At the PET-MAD-S 1.6 (machine-learned potential) level, InAlPSb (Pmc21) shows a ΔHf of -0.36 eV/atom. At the DFT-r2SCAN level, palladium diselenide (Pnnm) shows a volume per atom of 20.8 Å³ per atom. In the lab, PdSe2 (Pbca) shows a volume of 21.20 Å³/atom (diffraction). According to GW (G0W0 from r2SCAN), Ga5In3P2As6 (R3m) (biaxially strained by +1.6% in the (0001) plane, cell otherwise fixed) has a calculated minimum vertical band gap of 0.659 eV. At the r2SCAN+D3(BJ)-ATM level, Li2NaO3 (R32) shows a static dielectric constant κ of 15.0. According to r2SCAN-L, ordered Cs1.5K0.5Se (P-4m2) has a conduction-band effective mass of 0.35 m₀. According to DFT-PBEsol, MoV2O8 (Cmm2) has a volume per atom of 12.9 Å³ per atom. In experiments on it, the volume is 13.18 Å³/atom (diffraction). At the DFT-HSE06 level, TiAg4Te4 (I-42m) shows a calculated bandgap energy of 1.59 eV. At the DFT-r2SCAN level, pyrite-type SnN2 shows a calculated bandgap energy of 1.59 eV. At the vdW-DF3-opt2 level, SrO2 (Immm) (at 10 GPa) shows a volume per atom of 13.7 Å³ per atom. Experiment gives SrO2 (I4/mmm) at ambient pressure a volume of 13.76 Å³/atom (diffraction). At the BLYP level, Ti3Ga5 (Pmmm) shows a volume per atom of 16.8 Å³ per atom. At the optB88-vdW level, Pt4AgCu5 (Pmmm) shows a near-Fermi-level density of states (DOS, window half-width ≈ 0.4 eV) of 0.815 states/eV per atom. At the DFT-HSE06 level, Tl2H2I3Br (Fmm2) (-0.5% biaxial strain in the (001) plane) shows a calculated minimum vertical band gap of 2.872 eV. At the DFT-r2SCAN level, Ga2Mn2YC (P4/mmm) (-3% [100] uniaxial strain) shows a lowest Γ-point phonon frequency excluding acoustic modes (imaginary reported as negative) of 142.5 1/cm. At the DFT-PBEsol level, 1T-VSe2 (P-3m1) shows a near-Fermi-level density of states (DOS, window half-width ≈ 0.4 eV) of 0.710 states/eV per atom, a degree of spin polarisation around EF of 21.87 % and a maximum spin magnetic moment on a single atom of 0.731 μ_B. According to DFT-PBEsol, MoW4Nb3 (P4/mmm) has a calculated bandgap energy of 0.00 eV. According to DFT-r2SCAN, Ca2SrP2 (P-3m1) has a highest Γ-point phonon frequency of the simulation cell of 273.1 1/cm.